We ran MACE-MPA-0+D3(BJ) (machine-learned potential) on Ba2ZrPbO6 [Fm-3m] and found that its V/N is 15.6 Å^3/atom. When Cd3PSb [#25] is calculated with PET-OMAD-S (machine-learned potential), the V/N is 26.2 Å^3/atom. When Fe4Co3Pt [#123] ((100) plane strained biaxially by +1%) is calculated with EAM (force field), the V/N is 11.5 Å^3/atom. We ran GGA-PBE on Nb5Cu4Si4 [#87] ((001) plane strained biaxially by +0.5%) and found that its V/N is 14.6 Å^3/atom. Experiment gives unstrained Nb5Cu4Si4 (I4/m) a volume of 14.38 Å³/atom (diffraction). We ran r²SCAN on Hf3VC2N2 [R3m] and found that its V/N is 11.2 Å^3/atom. We ran GGA-PBE on Ni2CuSn [F-43m] (at 2 GPa) and found that its V/N is 13.4 Å^3/atom. In the lab, Ni2CuSn (Fm-3m) at ambient pressure shows a volume of 13.05 Å³/atom (diffraction). We ran GGA-PBEsol on Hf3W3Zr2C4 [P3m1] and found that its V/N is 14.5 Å^3/atom. When WS3 [#191] (at 3 GPa) is calculated with GFN1-xTB (tight binding), the V/N is 26.7 Å^3/atom. When MnFePdNi5 [#71] ((010) plane strained biaxially by +2.4%) is calculated with MACE-MPA-0 (machine-learned potential), the V/N is 12.4 Å^3/atom. We ran PBE+D3(BJ) on LiScS2 [#156] ((0001) plane strained biaxially by +1.5%) and found that its V/N is 20.6 Å^3/atom. We ran GGA-PBEsol on MnS2 [Pnma] (+1.6% biaxial strain in the (001) plane) and found that its V/N is 15.9 Å^3/atom. Experimentally, unstrained MnS2 (Pa-3) has a volume of 18.76 Å³/atom (diffraction). When hcp Ru (at 8 GPa) is calculated with GGA-PBE, the V/N is 13.4 Å^3/atom. In experiments on Ru (P63/mmc) at ambient pressure, the volume is 13.57 Å³/atom (diffraction). We ran SevenNet-l3i5 (machine-learned potential) on LiTaO3 [R-3c] (-0.75% uniaxial strain along [1-100]) and found that its V/N is 11.0 Å^3/atom. In experiments on unstrained LiTaO3 (R3c), the volume is 10.57 Å³/atom (293 K, diffraction). We ran r²SCAN on B2 NiMn [#221] and found that its V/N is 12.4 Å^3/atom. Measurements on it find a volume of 13.23 Å³/atom (diffraction). We ran GGA-PBEsol on wurtzite InSb and found that its V/N is 34.7 Å^3/atom. Experiment gives InSb (F-43m) a volume of 33.85 Å³/atom (diffraction). We ran PET-OMAD-S (machine-learned potential) on luzonite Ga3AlAs4 [#215] ((001) plane strained biaxially by +1.2%) and found that its V/N is 23.1 Å^3/atom.